compound & space group & system & functional & remark & result & experiment \\
\hline
Rh1 Sb1 Se4 & C2/m & - & HSEsol & - & calculated lowest direct bandgap 0.511 eV & - \\
cubic hafnium(IV) nitride & - & (110)-plane biaxial strain: +1.5% & HSE & - & calculated lowest direct bandgap 1.897 eV; strain energy per atom 6.020 meV/atom; average in-plane stress (tensile positive) 5.685 GPa & unstrained Hf3N4 (I-43d): band gap 1.8 eV (at an unstated temperature, by x-ray absorption and emission) \\
C$_4$H$_8$N$_2$S$_2$ & C2/c & external pressure of 6 GPa & HISS & - & calculated lowest direct bandgap 5.572 eV; hole eff. mass (directional harmonic avg.) 2.143 m_0 & - \\
C$_{34}$H$_{42}$N$_6$NiS$_4$ & P$\bar{1}$ & external pressure of 2 GPa & r²SCANh & - & calculated lowest direct bandgap 1.165 eV & - \\
Br5 Cl1 Ge1 Rb2 & I4mm & - & CAM-B3LYP & - & calculated lowest direct bandgap 4.830 eV & - \\
C6 Fe1 N6 Si2 & P$\bar{3}$m1 & - & HSE & - & calculated lowest direct bandgap 4.418 eV & - \\
Ca1 Cl4 K2 & I4/mmm & - & MS-B86bl & - & calculated lowest direct bandgap 5.678 eV & - \\
La4 O4 S3 Se1 & Cm & external pressure of 2 GPa & HSE06@PBE & - & calculated lowest direct bandgap 2.832 eV & - \\
Bi1 F6 N1 Se2 & Cmmm & - & HSE06+D3 & doubtful: two programs disagree under rev-vdW-DF2 & calculated lowest direct bandgap 1.825 eV; hole eff. mass (directional harmonic avg.) 0.706 m_0 & - \\
MgZn3C4N8 & R-3m & - & DSH & - & calculated lowest direct bandgap 4.931 eV & - \\
S2 Se2 Te2 W3 & P3m1 & - & HSE12s & doubtful: the gap is so narrow that the bands may be crossed or inverted & calculated lowest direct bandgap 0.175 eV & - \\
Cd1 Ge1 O4 Zn2 & P2/m & in the unit cell of CdSnZn$_2$O$_4$ & SCAN & - & calculated lowest direct bandgap 1.845 eV & - \\
Mo2SSe2Te & P3m1 & +3% biaxial strain in the (0001) plane, other dimensions held & HSE & - & calculated lowest direct bandgap 0.704 eV & - \\
ordered OsAl$_{1.5}$Ga$_{0.5}$ & C2 & - & HSE & - & calculated lowest direct bandgap 1.571 eV & - \\
ordered HfSn$_{0.5}$Ge$_{0.5}$O$_4$ & Cmmm & - & evGW0@PBEsol & - & calculated lowest direct bandgap 3.944 eV & - \\
F (fluorine) & P2$_1$/c & - & HSE06+D3(BJ) & - & calculated lowest direct bandgap 6.035 eV & - \\
ordered Na$_{0.8}$K$_{0.2}$I & R$\bar{3}$m & in the unit cell of Na$_4$AgI$_5$ & TASK & - & calculated lowest direct bandgap 6.894 eV & - \\
CdGeIn2O5 & P3m1 & - & HSE & - & calculated lowest direct bandgap 1.950 eV & - \\
As1 Ba1 Hf1 O8 P1 & Cm & (100)-plane biaxial strain: +0.8% & B3LYP & - & calculated lowest direct bandgap 6.729 eV & - \\
C$_4$H$_9$NO$_4$Te & Pc & - & RS-DDH & - & calculated lowest direct bandgap 6.030 eV & - \\
Mg1 O8 Sb2 Sn1 & C2/m & - & DD-PBE0 & - & calculated lowest direct bandgap 3.167 eV & - \\
As3 Sb1 Se6 & P2$_1$/m & - & MN15 & - & calculated lowest direct bandgap 2.487 eV & - \\
O5 Sn1 W1 & C2 & - & evGW@r²SCAN & - & calculated lowest direct bandgap 4.863 eV & - \\
4H-germanium carbide & - & under uniaxial strain of -4.5% in the [0001] direction & GW (G0W0 from PBEsol) & - & calculated lowest direct bandgap 3.459 eV & - \\